Bi4Se7S (Cm) (-1.6% uniaxial strain along [010]) was studied in HSE06+D3(BJ), where its computed energy gap equals 1.3 eV.
Within TASK, V₂MoSe₄Te₂ (#187) is found to have a computed energy gap of 0.0 eV.
Within hybrid DFT (HSE06), Sr₂Au₂Bi (#127) is found to have a computed energy gap of 0.0 eV.
Within hybrid DFT (HSE06), Ti5Nb4Ir (P4/mmm) (on the lattice of Ti5Mo4Ir) is found to have a computed energy gap of 0.0 eV.
layered LiNbO₂ (under uniaxial strain of -1.2% in the [112̄0] direction) was studied in hybrid DFT (HSE06), where its computed energy gap equals 2.4 eV.
AgAlSiTe₄ (#82) (under uniaxial strain of +1.6% in the [001] direction) was studied in hybrid DFT (HSE06), where its computed energy gap equals 2.0 eV.
PdNi₃B₂ (#42) (under uniaxial strain of +2% in the [100] direction) was studied in BEEF-vdW, where its computed energy gap equals 0.0 eV.
Ag₃LaGa₂O₆ (#12) was studied in r2SCANh+SOC, where its computed energy gap equals 2.1 eV.
Within DFT (r2SCAN), Ga₂AlN₃ (#21) is found to have a computed energy gap of 3.0 eV. Experiment gives Ga2AlN3 (alloy, P63mc) a band gap of 4.09 eV (film, photoluminescence peak).
Within GFN1-xTB (tight binding), PtZr₃S₆Se₂ (#166) (under uniaxial strain of +1.6% in the [0001] direction) is found to have a computed energy gap of 0.0 eV.
Within hybrid DFT (HSE06), Al3P2As (C2/m) (Immm order) is found to have a computed energy gap of 0.0 eV.
Co (P4132) (-2.4% biaxial strain in the (001) plane) was studied in hybrid DFT (HSE06), where its computed energy gap equals 0.0 eV. Experiment gives unstrained Co (P63/mmc) a band gap of 0 eV (a metal, no gap).
Within hybrid DFT (HSE06), wolframite-type NiMoO₄ (#13) (pressurized to 5 GPa) is found to have a computed energy gap of 3.0 eV. In the lab, NiMoO4 (P2/c) at ambient pressure shows a band gap of 1.7 eV (polycrystal, 295 K, optical reflectance edge).
Within rev-vdW-DF2, HfZrTiNi₄As₃P (#6) is found to have a computed energy gap of 0.0 eV.
Within HISS+SOC, Mg3NbAu4 (P4/mmm) is found to have a computed energy gap of 0.0 eV.
NbRuCoTi (#216) was studied in hybrid DFT (HSE06) (remark: not the ground state), where its computed energy gap equals 0.0 eV.
Within hybrid DFT (HSE06), Sn₄ZrS₁₀ (#164) is found to have a computed energy gap of 1.8 eV.
Within SCAN+rVV10, Ru₃Ni₂ (#166) is found to have a computed energy gap of 0.0 eV.
TiOsFeAl (#216) (+2.4% biaxial strain parallel to (001)) was studied in DFT (LDA), where its computed energy gap equals 0.0 eV.
Zr3W2 (I4/mmm) (-0.8% uniaxial strain along [001]) was studied in hybrid DFT (HSE06), where its computed energy gap equals 0.0 eV.
Within HSE06+D3(BJ), Ba₂BiSb₃S₈ (#8) is found to have a computed energy gap of 1.7 eV.
Ca3SiO (Imma) (-2% uniaxial strain along [100]) was studied in hybrid DFT (HSE06), where its computed energy gap equals 0.6 eV. In experiments on unstrained Ca3SiO (Imma), the band gap is 0.87 eV (powder, diffuse reflectance).
Na₂TiN₂ (#164) (keeping the Cu₂TiN₂ lattice) was studied in HISS, where its computed energy gap equals 1.4 eV.
Within DFT (LDA), CdHg3Se3Te (Amm2) is found to have a computed energy gap of 0.0 eV.